{"compound": "cubic Li4HF3", "space_group": "Pm-3m", "method": "r²SCAN", "ε(0)": 9.2}
{"compound": "orthorhombic ScBa2O3", "space_group": "Immm", "system": "+1.5% uniaxial strain parallel to [001]", "method": "AM05", "mean atomic volume [A^3/atom]": 18.2}
{"compound": "Bi2InTe2Se2Cl", "space_group": "Cm", "method": "GGA-PBEsol", "formation energy from the elements [eV atom⁻¹]": -0.41}
{"compound": "orthorhombic Y2SrO4", "space_group": "Cmcm", "system": "with the lattice vectors of SrSc2O4", "method": "HSEsol+SOC", "theoretical smallest direct gap [eV]": 4.519, "experiment": "unstrained Y2SrO4 (Pnma): band gap 6.1 eV (vacuum-ultraviolet reflectance)"}
{"compound": "tetragonal Mg2Cs2PAs", "space_group": "P4mm", "method": "r²SCAN", "density ρ [g cm⁻³]": 3.858, "mean NN distance [Å]": 2.991, "a-axis length [Å]": 4.574, "unit-cell parameter c [Å]": 8.647, "⟨d_NN⟩ (Cs site, 13-fold coordination) [Å]": 3.879}
{"compound": "tetragonal CoFeSi2", "space_group": "P4/mmm", "method": "mBEEF", "magnetic moment [μB/atom]": 0.28}
{"compound": "tetragonal Cu2CaSiSe4", "space_group": "I-42m", "system": "with the lattice vectors of CaCu2SiS4", "method": "GGA-PBEsol", "remark": "without LO-TO splitting", "ω_max(Γ) [1/cm]": 487}
{"compound": "WC-type ZrSe", "space_group": "P-6m2", "method": "PET-OMAD-S (machine-learned potential)", "Hill shear modulus [GPa]": 77.97, "aggregate Young's modulus Y (VRH) [GPa]": 192.4, "C11 [GPa]": 182.8, "C12 [GPa]": 65.16, "C13 [GPa]": 91.68, "C33 [GPa]": 241.6}
{"compound": "tetragonal BiAgF4", "space_group": "P4/mmm", "method": "PET-OMAD-S (machine-learned potential)", "Hill shear modulus [GPa]": 23.44, "aggregate Young's modulus Y (VRH) [GPa]": 63.93, "C11 [GPa]": 135.6, "C12 [GPa]": 67.07, "C13 [GPa]": 52.19, "C33 [GPa]": 101.5}
{"compound": "hexagonal BeO", "space_group": "P6_3/m", "method": "Tersoff (force field)", "ΔE (vs. P42/mnm phase) [meV/atom]": 243.6}
{"compound": "tetragonal Co2LaGe2", "space_group": "I4/mmm", "method": "HSE", "remark": "without LO-TO splitting", "ω_max(Γ) [1/cm]": 293}
{"compound": "Ti", "space_group": "P6/mmm", "system": "+2.4% uniaxial strain along [1-100], other dimensions held", "method": "GFN1-xTB (tight binding)", "strain energy E_s [meV/atom]": 9.579, "uniaxial stress (+ tensile, − compressive) [GPa]": 4.916}
{"compound": "cubic CoTaSi", "space_group": "F-43m", "method": "M06-SX", "theoretical band gap E_g [eV]": 1.97}
{"compound": "HfZr2SiC4", "space_group": "P3m1", "system": "+1.5% biaxial strain in the (11-20) plane", "method": "GGA-PBEsol", "remark": "without LO-TO splitting", "ω_max(Γ) [1/cm]": 730}
{"compound": "rhombohedral BiTaNa2O6", "space_group": "R3", "system": "+0.8% equibiaxial strain in (10-10)", "method": "GGA-PBEsol", "strain energy E_s [meV/atom]": 1.199, "half-trace of the in-plane stress tensor (compression negative) [GPa]": 1.905}
{"compound": "monoclinic ZnCdMg2Te4", "space_group": "Cm", "system": "+0.75% uniaxial strain parallel to [010]", "method": "r²SCAN", "remark": "without LO-TO splitting", "ω_max(Γ) [1/cm]": 265}